DFT results

Formula  Symmetry  System  Method  Remark  Result  experiment
Na2TaNbO6  R3  -  PBEsol  without LO-TO splitting  top zone-centre optical mode 780 cm-1  -
GaBNP  No. 156  at 6 gigapascals  r2SCAN+rVV10  -  cell length a 2.548 Å; lattice parameter c 8.540 Å; crystal density 4.339 g/cc; average nearest-neighbor distance 2.010 Å; distance from gallium to the closest atom in its first coordination shell 2.548 Å; longest Ga bond length in the first coordination shell 2.725 Å  -
CdZnSi₂Se₆  No. 146  -  PBEsol  -  electron effective mass m* 0.08 m₀  -
WTiS₃Te  No. 156  -  PBEsol  -  DOS near EF (about ±0.2 eV) 0.345 states/eV per atom; largest single-site spin moment (m_max) 0.002 Bohr magnetons  -
zinc silicon nitride  No. 160  -  PBE+D4  without LO-TO splitting  top zone-centre optical mode 1006 cm-1  -
SrCaZrTiO₆  No. 84  -  WC  doubtful: it includes the strain energy of another functional's geometry  energy difference ΔE with respect to the I4̄ ordered configuration 6.411 meV atom⁻¹  -
In₂PSb  No. 156  -  WC  -  volume 30 A^3/atom  -
zinc-blende GaSb  F-43m  -  r²SCAN  -  cell length a 6.133 Å; crystal density 5.514 g/cc; average nearest-neighbor distance 2.656 Å  a = 6.096 Å (zincblende, 298 K), density 5.613 g/cm³ (zincblende)
SiGe₃  No. 156  -  PET-OMat-S (machine-learned potential)  -  formation enthalpy 0.0 eV atom⁻¹  -
V-Ni compound VNi₂  No. 139  at the lattice parameters of TaNi₂  PBE  -  DOS near EF (about ±0.2 eV) 0.833 states/eV per atom; Fermi-surface average of vF 2.135 10⁵ m/s  -
wurtzite cadmium telluride  No. 186  (0001) in-plane biaxial strain of +1%  PBE  without LO-TO splitting  top zone-centre optical mode 134 cm-1  unstrained CdTe (F-43m): highest zone-centre phonon 141 cm⁻¹ (Raman scattering)
ScYAl₂O₆ (scandium yttrium aluminum oxide)  No. 155  at 6 gigapascals  PBEsol  -  volume 9 A^3/atom  -